DFT results

NiPdPt2Si2 (P-4m2, no. 115), m/n superlattice, m = 2, n = 2
functional: MACE-MPA-0 (machine-learned potential)
volume: 14.9 Å³ per atom

cubic perovskite Br3CsGe
functional: DFT-r2SCAN
volume: 33.8 Å³ per atom

AlGaN2 (Pmc2_1, no. 26), m/n superlattice, m = 3, n = 3
functional: DFT-PBE
volume: 11.2 Å³ per atom

Ba2NbO6Ti (P4/mmm, no. 123)
functional: SevenNet-0 (machine-learned potential)
volume: 13.8 Å³ per atom

PbSeSnTe (P4/mmm, no. 123)
functional: PET-OMat-S (machine-learned potential)
volume: 31.6 Å³ per atom

MnNiPdPt (Pmmm, no. 47)
functional: PET-OMat-S (machine-learned potential)
volume: 13.9 Å³ per atom

Ga3AlP2As2 (Cm)
functional: DFT-r2SCAN
volume: 21.5 Å³ per atom

N2NbZr (P-6m2, no. 187)
functional: DFT-PBE
volume: 11.4 Å³ per atom

Cs2HgPbF6 (P4/mmm), 2 + 2 superlattice
functional: DFT-PBE
volume: 22.0 Å³ per atom

Na2NbO6Ta (R3, no. 146)
functional: MACE-MPA-0 (machine-learned potential)
volume: 12.4 Å³ per atom

FeB (Pnma)
functional: MACE-MPA-0 (machine-learned potential)
volume: 7.8 Å³ per atom
expt.: volume 8.23 Å³/atom (300 K, diffraction)

HfRe2V2Zr (Pmma, no. 51), m/n superlattice, m = 2, n = 2
functional: BLYP
volume: 17.4 Å³ per atom

Al2GaInP4 (Pm, no. 6), m/n superlattice, m = 2, n = 2
functional: DFT-PBEsol
volume: 21.5 Å³ per atom

ScInB2N4 (P3m1), 2 + 2 superlattice
functional: PET-OMAD-S (machine-learned potential)
volume: 10.2 Å³ per atom

Sn2Pb2S2SeTe (Pm), 4 + 4 superlattice
functional: DFT-PBEsol
volume: 27.9 Å³ per atom

InSSeTa (Pmm2, no. 25), m/n superlattice, m = 3, n = 3
functional: AM05
volume: 22.1 Å³ per atom